When 2H-WSe2 is calculated with B3LYP, the theoretical largest energy gap near the Fermi level is 1.896 eV and the theoretical HOMO-LUMO energy gap ΔE_HL is 1.896 eV. Measurements on it find a band gap of 1.2 eV (indirect). When N_Si^{0} (site 4 of 4) in SnGeSi4N8 (space group Pm, no. 6) (28-atom supercell) is calculated with DFT (LDA), the theoretical largest energy gap near the Fermi level is 0.291 eV and the theoretical HOMO-LUMO energy gap ΔE_HL is 0.291 eV. We ran DFT-HSE06 on ilmenite-type ZnGeO3 (space group R-3, no. 148) and found that its theoretical largest energy gap near the Fermi level is 4.334 eV and its theoretical HOMO-LUMO energy gap ΔE_HL is 4.334 eV. When a neutral S vacancy in Bi2O2S (space group I4/mmm) (25-atom cell) is calculated with DFT-HSE06, the theoretical largest energy gap near the Fermi level is 1.304 eV and the theoretical HOMO-LUMO energy gap ΔE_HL is 0.000 eV. When As_P in cubic BP (1/16 substitution) is calculated with rSCAN, the theoretical largest energy gap near the Fermi level is 1.528 eV and the theoretical HOMO-LUMO energy gap ΔE_HL is 1.528 eV. Measurements on undoped BP (F-43m) find a band gap of 2.0 eV (300 K). We ran DFT (LDA) on a neutral Ge-on-Si antisite in zinc-blende SiGe (space group F-43m) (32-atom cell) and found that its theoretical largest energy gap near the Fermi level is 0.539 eV and its theoretical HOMO-LUMO energy gap ΔE_HL is 0.539 eV. Experiment gives Si0.5Ge0.5 (alloy, amorphous) an optical gap of 1.43 eV (film, hydrogenated a-Si,Ge:H, about 50 at.% Ge, magnetron sputtered, Tauc plot). We ran HSE06@PBE on ordered Mg0.5Zn0.5O (space group P3m1, no. 156) and found that its theoretical largest energy gap near the Fermi level is 3.394 eV and its theoretical HOMO-LUMO energy gap ΔE_HL is 3.394 eV. Experiment gives Mg0.5Zn0.5O (alloy) a band gap of 4.5 eV (film, metastable solid solution). We ran DFT-PBEsol on In substituting for Zn (site 2 of 2) in 4H-ZnS (space group P63mc) (6.25% In) (remark: doubtful: the moment doesn't fit the electron count, so bands are partly filled on this k-mesh) and found that its theoretical largest energy gap near the Fermi level is 1.601 eV and its theoretical HOMO-LUMO energy gap ΔE_HL is 0.000 eV. In the lab, undoped ZnS (4H, P63mc) shows a band gap of 3.85 eV. We ran HSE06@PBE on Na_K in SnK2Cl6 (space group P2_1/c, no. 14) (1/8 substitution) and found that its theoretical largest energy gap near the Fermi level is 4.321 eV and its theoretical HOMO-LUMO energy gap ΔE_HL is 4.321 eV. When P_B^{0} (site 3 of 5) in B5N2P2As (space group Cm, no. 8) (40-atom supercell) is calculated with GFN1-xTB (tight binding), the theoretical largest energy gap near the Fermi level is 1.615 eV and the theoretical HOMO-LUMO energy gap ΔE_HL is 1.615 eV. When Ir_Ta in TaLuO4 (space group P2/c, no. 13) (1/4 substitution) is calculated with DFT-PBE, the theoretical largest energy gap near the Fermi level is 2.065 eV and the theoretical HOMO-LUMO energy gap ΔE_HL is 0.000 eV. We ran revPBE on Rb_Cs^{0} in SnRbCsBr6 (space group F-43m, no. 216) (36-atom supercell) and found that its theoretical largest energy gap near the Fermi level is 2.399 eV and its theoretical HOMO-LUMO energy gap ΔE_HL is 1.381 eV. When ordered AlP0.6Sb0.4 (space group I-4m2, no. 119) is calculated with DFT-PBEsol, the theoretical largest energy gap near the Fermi level is 0.800 eV and the theoretical HOMO-LUMO energy gap ΔE_HL is 0.800 eV. When ordered Mg0.375Zn0.625O (space group Amm2, no. 38) is calculated with HSE03, the theoretical largest energy gap near the Fermi level is 2.996 eV and the theoretical HOMO-LUMO energy gap ΔE_HL is 2.996 eV. When Ge2Sc2Te5 (space group P-3m1, no. 164) is calculated with r2SCAN0, the theoretical largest energy gap near the Fermi level is 1.709 eV and the theoretical HOMO-LUMO energy gap ΔE_HL is 1.709 eV. When Zr_Sc (site 3 of 5) in ordered Sc0.875In0.125N (space group P2/m, no. 10) (Zr doping level: 7.14%) is calculated with LAK, the theoretical largest energy gap near the Fermi level is 0.916 eV and the theoretical HOMO-LUMO energy gap ΔE_HL is 0.000 eV.